Simulation summary

AgAlOSe (R3m); SevenNet-0 (machine-learned potential); atomic volume: 19.1 Å³/atom
wurtzite SiGe (P63mc), +2% uniaxial strain along [1-100], other dimensions held; DFT (PBE) (remark: doubtful: the gap is so narrow that the bands may be crossed or inverted); theoretical E_g (direct): 0.141 eV
MgAl2ZrO6 (P4/mmm); DFT (PBE); average electron effective mass: 0.68 m_e
LiZn (Pm-3m); revPBE; atomic volume: 14.6 Å³/atom; vs experimental value: LiZn (Fd-3m): volume 15.14 Å³/atom (diffraction)
TiWPtAl (P4mm); SevenNet-l3i5 (machine-learned potential); bulk modulus: 198 GPa
TiSiO4 (Cmmm), -0.5% biaxial strain in the (001) plane; rigid-ion Morse (force field) (remark: without LO-TO splitting); top zone-centre optical mode: 962 cm⁻¹
WC-type WN; r2SCAN meta-GGA; near-Fermi-level density of states (DOS, window half-width ≈ 0.2 eV): 0.485 states/eV per atom; mean Fermi velocity ⟨v_F⟩: 7.380 10⁵ m/s; Voigt–Reuss–Hill shear modulus: 187.6 GPa; Hill-averaged Young's modulus: 489.2 GPa; stiffness matrix element C11: 697.4 GPa; stiffness matrix element C12: 204.4 GPa; vs experimental value: WN (phase not stated): Young's modulus 390 GPa (single crystal)
GeSc2Sb2Te7 (P3m1); DFT-LDA; atomic volume: 28.9 Å³/atom
Ti4MoCN4 (R3m); PET-OMat-S (machine-learned potential); atomic volume: 9.8 Å³/atom
Pb2SnTiO6 (P4mm), +2% biaxial strain in the (001) plane, other dimensions held; HSEsol; theoretical band gap E_g: 3.30 eV
ZrSnHf2Si4O16 (Immm), (001)-plane biaxial strain: -2.4%; DFT (PBE); theoretical band gap E_g: 2.30 eV
LiI (Fm-3m); PET-OMat-S (machine-learned potential); atomic volume: 27.2 Å³/atom; vs experimental value: volume 27.00 Å³/atom (diffraction)
rock-salt InN (Fm-3m), +1.6% [001] uniaxial strain; DFT (PBEsol); atomic volume: 13.0 Å³/atom; vs experimental value: unstrained InN (P63mc): volume 15.39 Å³/atom (diffraction)
WMo3N4 (P63mc), at 5 GPa; PET-OMAD-S (machine-learned potential); atomic volume: 9.7 Å³/atom
BaZrNi10 (P6/mmm), (0001)-plane biaxial strain: +1%; DFT (PBE); theoretical band gap E_g: 0.00 eV
Li3PS4 (I-42m), (110)-plane biaxial strain: -0.75%; HSE06@PBE; theoretical band gap E_g: 3.90 eV
InAlPAs (Pmm2), +1.5% shear strain between [100] and [001]; DFT (PBEsol); average nearest-neighbour interatomic distance: 2.448 Å; smallest first-neighbour distance of arsenic: 2.460 Å; maximum first-shell As–neighbour separation r_max: 2.607 Å
ScYO3 (R3c), -2.25% [0001] uniaxial strain; mBJ; theoretical E_g (direct): 5.813 eV
CaAl2HfO6 (Imm2); GW (G0W0@PBEsol); theoretical band gap E_g: 6.33 eV
Li3Ni2O2F3 (I4/mmm); PBE+U; enthalpy of formation: -2.38 eV atom⁻¹
NbWS4 (Cm); SCAN (remark: doubtful: it includes the strain energy of another functional's geometry); enthalpy of formation: -0.99 eV atom⁻¹
Sr2AlNbO6 (P4/mmm); DFT (PBEsol); bulk modulus: 177 GPa
Ge2N2O (Cmc21); SevenNet-0+D3(BJ) (machine-learned potential); atomic volume: 13.8 Å³/atom; vs experimental value: volume 13.68 Å³/atom (diffraction)
monoclinic SrC2, -1% [001] uniaxial strain; DFT-LDA; average electron effective mass: 0.48 m_e